Compound & Space group & experimental value & Method & Volume [Å³/atom] \\
\hline
rhombohedral Sc2Ru3Ga & R-3m, no. 166 & - & r2SCAN meta-GGA & 16.4 \\
monoclinic Na2Ga2Te3Se & C2, no. 5 & - & r2SCAN+rVV10 & 30.9 \\
monoclinic CaSnS2 & P21/m, no. 11 & - & r2SCAN+rVV10 & 23.7 \\
tetragonal YMn2Si2 & I4/mmm, no. 139 & - & r2SCAN meta-GGA & 15.8 \\
tetragonal ScZr12Zn3 & P4/mmm, no. 123 & - & r2SCAN meta-GGA & 21.2 \\
monoclinic Ra2YAg5S6 & C2/m, no. 12 & - & r2SCAN meta-GGA & 24.0 \\
monoclinic Hg2CoBr6 & C2/c, no. 15 & - & r2SCAN+U+rVV10 & 30.7 \\
tetragonal Pd9In2Te & P4/mmm, no. 123 & - & r2SCAN meta-GGA & 16.2 \\
tetragonal Li2PrDyO2Se2 & P4mm, no. 99 & - & r2SCAN meta-GGA & 17.7 \\
hexagonal TiSnSe2 & P-6m2, no. 187 & - & r2SCAN meta-GGA & 23.9 \\
tetragonal Y5Pt2In & I4/mcm, no. 140 & - & r2SCAN meta-GGA & 26.1 \\
K2NiRh2O6 & C2/m & - & r2SCAN+U & 13.3 \\
TbFe2Al10 & Cmcm & - & r2SCAN meta-GGA & 15.4 \\
hexagonal Pd6Sb2As & P-62m, no. 189 & - & r2SCAN meta-GGA & 16.7 \\
tetragonal La6CuAu & I4/mmm, no. 139 & - & r2SCAN meta-GGA & 31.9 \\
GeBr4 & P21/c & volume 34.68 Å³/atom (93 K, diffraction) & r2SCAN+rVV10 & 33.4 \\
monoclinic InSbI4 & C2/m, no. 12 & - & r2SCAN+rVV10 & 41.7 \\
rhombohedral Zr2MnZn3 & R-3m, no. 166 & - & r2SCAN meta-GGA & 16.7 \\
Rb2WCl4F2 & C2/m & - & r2SCAN+U+rVV10 & 23.8 \\
tetragonal HfZr2Si2 & P4/mbm, no. 127 & - & r2SCAN meta-GGA & 18.5 \\
PaNpN2Se & I4mm & - & r2SCAN meta-GGA & 18.7 \\
trigonal ScZrCSe & P-3m1, no. 164 & - & r2SCAN meta-GGA & 16.4 \\
orthorhombic YZnInTe3 & Cmcm, no. 63 & - & r2SCAN+rVV10 & 30.8 \\
monoclinic Ni7Si8 & P2/m, no. 10 & - & r2SCAN meta-GGA & 12.2 \\